With PET-OMAD-S (machine-learned potential), we obtain for fluorite-type SrCl2 (0.5 GPa) a shear modulus (Hill average) of 15.06 GPa, a Young's modulus (Hill average) of 39.92 GPa, an elastic constant C11 of 73.14 GPa, an elastic constant C12 of 20.70 GPa, an elastic constant C44 of 10.20 GPa and a Poisson's ratio (Hill average) of 0.326. Experimentally, SrCl2 (Fm-3m) at ambient pressure has a C11 of 70.2 GPa (195 K, ultrasonic pulse echo), a C12 of 17.3 GPa (195 K, ultrasonic pulse echo) and a C44 of 9.72 GPa (195 K, ultrasonic pulse echo). Experimentally, SrCl2 (fluorite, Fm-3m) at ambient pressure has a shear modulus of 16.1 GPa and a Poisson's ratio of 0.313 (single crystal, 300 K, isotropic Hill average from single-crystal elastic constants, ultrasonic pulse).

Calculations on TiTaRu2 (No. 123) with SevenNet-l3i5 (machine-learned potential) yield a shear modulus (Hill average) of 47.60 GPa, a Young's modulus (Hill average) of 134.5 GPa, an elastic constant C11 of 299.4 GPa, an elastic constant C12 of 232.7 GPa, an elastic constant C13 of 239.0 GPa and an elastic constant C33 of 300.9 GPa.

Calculations on BeSO4 (No. 82) (+1% (001) biaxial strain) with GGA-PBEsol yield a shear modulus (Hill average) of 32.41 GPa, a Young's modulus (Hill average) of 72.01 GPa, an elastic constant C11 of 80.21 GPa, an elastic constant C12 of -22.51 GPa and an elastic constant C13 of 23.94 GPa.

Calculations on ilmenite MgSnO3 with PET-OMAD-S (machine-learned potential) yield a shear modulus (Hill average) of 76.17 GPa, a Young's modulus (Hill average) of 195.1 GPa, an elastic constant C11 of 282.6 GPa, an elastic constant C12 of 122.3 GPa, an elastic constant C13 of 83.01 GPa and an elastic constant C33 of 215.4 GPa.

With GGA-PBEsol, we obtain for rhombohedral Al4C3 a shear modulus (Hill average) of 114.9 GPa, a Young's modulus (Hill average) of 279.9 GPa, an elastic constant C11 of 331.4 GPa, an elastic constant C12 of 120.0 GPa and an elastic constant C13 of 53.36 GPa.

With GGA-PBEsol, we obtain for CsCl (No. 194) a shear modulus (Hill average) of 2.61 GPa, a Young's modulus (Hill average) of 7.26 GPa, an energy relative to the CsCl type structure of 30.37 meV/atom and a Poisson's ratio (Hill average) of 0.393. Experiment gives CsCl (Pm-3m) a shear modulus of 10.1 GPa (298 K, Hill average of single-crystal elastic constants, ultrasonic) and a Poisson's ratio of 0.266 (298 K, adiabatic, Hill average of single-crystal elastic constants, ultrasonic). Experiment gives CsCl (cubic, Pm-3m) a Young's modulus of 25 GPa (293 K, polycrystal average from single-crystal data).

With GGA-PBEsol, we obtain for zinc-blende AlAs (No. 216) a shear modulus (Hill average) of 39.42 GPa, a Young's modulus (Hill average) of 100.1 GPa, an elastic constant C11 of 107.8 GPa, an elastic constant C12 of 54.55 GPa, an elastic constant C44 of 51.26 GPa and a Poisson's ratio (Hill average) of 0.269. Experiment gives it a shear modulus of 42.4 GPa, a Young's modulus of 116 GPa, a C11 of 119.9 GPa (zincblende), a C12 of 57.5 GPa (zincblende), a C44 of 57 GPa (zincblende, 298 K) and a Poisson's ratio of 0.27.

Calculations on NaCl-type SrO (12 GPa) with GGA-PBEsol yield a shear modulus (Hill average) of 71.98 GPa, a Young's modulus (Hill average) of 185.4 GPa, an elastic constant C11 of 302.6 GPa, an elastic constant C12 of 67.64 GPa and an elastic constant C44 of 51.28 GPa. In experiments on SrO (Fm-3m) at ambient pressure, the Young's modulus is 146.9 GPa (240 K, Hill average of single-crystal elastic constants). In experiments on SrO (NaCl type, Fm-3m) at ambient pressure, the C44 is 56 GPa (single crystal, 298 K). In experiments on SrO (cubic, Fm-3m) at ambient pressure, the shear modulus is 59 GPa (polycrystal, 293 K), the C11 is 160.1 GPa (single crystal, 300 K) and the C12 is 43.5 GPa (single crystal, 300 K).